monoclinic CuCa₅O₆ [C2/m] | r²SCAN+U | largest spin moment within a sphere: 0.67 μB
Tl3CuF6 [I4/mmm] | r²SCAN+U | largest spin moment within a sphere: 0.74 μB
rhombohedral FeBiO₃ [R3̄c] | r²SCAN+U | largest spin moment within a sphere: 3.94 μB | mean spin splitting in the top 1 eV of filled states: 0.069 eV | mean spin splitting in the bottom 1 eV of empty states: 0.016 eV | best other order less best altermagnet: 63 meV per magnetic atom; vs measured: FeBiO3 (R3c): ordered moment = 3.75 μB (for Fe)
trigonal IrAgSbO₆ [P3̄1c] | DFT (r2SCAN) | largest spin moment within a sphere: 0.83 μB
orthorhombic FeKF₄ [Cmcm] | r²SCAN+U | largest spin moment within a sphere: 4.03 μB | best other order less best altermagnet: -53 meV per magnetic atom
monoclinic AlMn₆CaGe₅ [Cm] | DFT (r2SCAN) | largest spin moment within a sphere: 3.48 μB
FeF3 [Fd-3m] | r²SCAN+U | largest spin moment within a sphere: 4.10 μB; vs measured: ordered moment = 3.32 μB (pyrochlore, for Fe, neutron diffraction)
tetragonal Ga₂CuIr₄Mn [P4/mmm] | DFT (r2SCAN) | largest spin moment within a sphere: 3.60 μB
orthorhombic AuNiMn [Cmcm] | DFT (r2SCAN) | largest spin moment within a sphere: 3.91 μB
CrP4 [C2/c] | DFT (r2SCAN) | largest spin moment within a sphere: 1.49 μB
monoclinic VGa₂Cl₈ [C2/c] | r²SCAN+U+rVV10 | largest spin moment within a sphere: 2.49 μB
orthorhombic Zn₂PdTi₃ [Pmmm] | DFT (r2SCAN) | largest spin moment within a sphere: 0.74 μB
LaMnRhP2 [I-4m2] | DFT (r2SCAN) | largest spin moment within a sphere: 3.35 μB
tetragonal Cu₂YGdO₂S₂ [P4mm] | DFT (r2SCAN) | largest spin moment within a sphere: 6.84 μB
monoclinic CrTeS₄ [P2/m] | r²SCAN+rVV10 | largest spin moment within a sphere: 2.54 μB
cubic Al₃Mn₂Si [Fd3̄m] | DFT (r2SCAN) | largest spin moment within a sphere: 2.50 μB | best other order less best altermagnet: -25 meV per magnetic atom
orthorhombic Mg₁₄CuCaO₁₆ [Pmmm] | r²SCAN+U | largest spin moment within a sphere: 0.68 μB
triclinic FeZn₂TeO₆ [P1] | r²SCAN+U | largest spin moment within a sphere: 3.42 μB
tetragonal Cu₂YBa₂TlO₇ [P4/mmm] | r²SCAN+U | largest spin moment within a sphere: 0.58 μB; vs measured: ordered moment = 0.52 μB (powder, for Cu, neutron diffraction)
hexagonal GdHS [P6̄m2] | DFT (r2SCAN) | largest spin moment within a sphere: 6.84 μB
K2Li2PuSe4 [C2/m] | r²SCAN+rVV10 | largest spin moment within a sphere: 4.22 μB
LiV2O5 [Pnma] | r²SCAN+U | largest spin moment within a sphere: 0.63 μB | best other order less best altermagnet: -4.7 meV per magnetic atom
monoclinic Mo₂MnSe₄S₂ [Cc] | r²SCAN+rVV10 | largest spin moment within a sphere: 2.92 μB
orthorhombic VZrRbF₇ [Cmcm] | r²SCAN+U | largest spin moment within a sphere: 2.27 μB
orthorhombic Mg₂FeO₅B [Pbam] | r²SCAN+U | largest spin moment within a sphere: 3.98 μB | best other order less best altermagnet: -0.5 meV per magnetic atom
Sr2Ni(SeO3)2Cl2 [P21/c] | r²SCAN+U | largest spin moment within a sphere: 1.70 μB | best other order less best altermagnet: -2.4 meV per magnetic atom
orthorhombic Ir₂RhCa₂ [Immm] | DFT (r2SCAN) | largest spin moment within a sphere: 0.42 μB
monoclinic V₂Se₃ [C2/m] | r²SCAN+rVV10 | largest spin moment within a sphere: 1.28 μB
tetragonal Rh₄Cr₃V [I4/mmm] | DFT (r2SCAN) | largest spin moment within a sphere: 2.97 μB
monoclinic Co₃Zr₃Si [C2/m] | DFT (r2SCAN) | largest spin moment within a sphere: 1.35 μB
orthorhombic VTl₂RbCl₅ [Immm] | r²SCAN+U+rVV10 | largest spin moment within a sphere: 2.44 μB
tetragonal Zn₂Ni₉Sb [P4/mmm] | DFT (r2SCAN) | largest spin moment within a sphere: 0.58 μB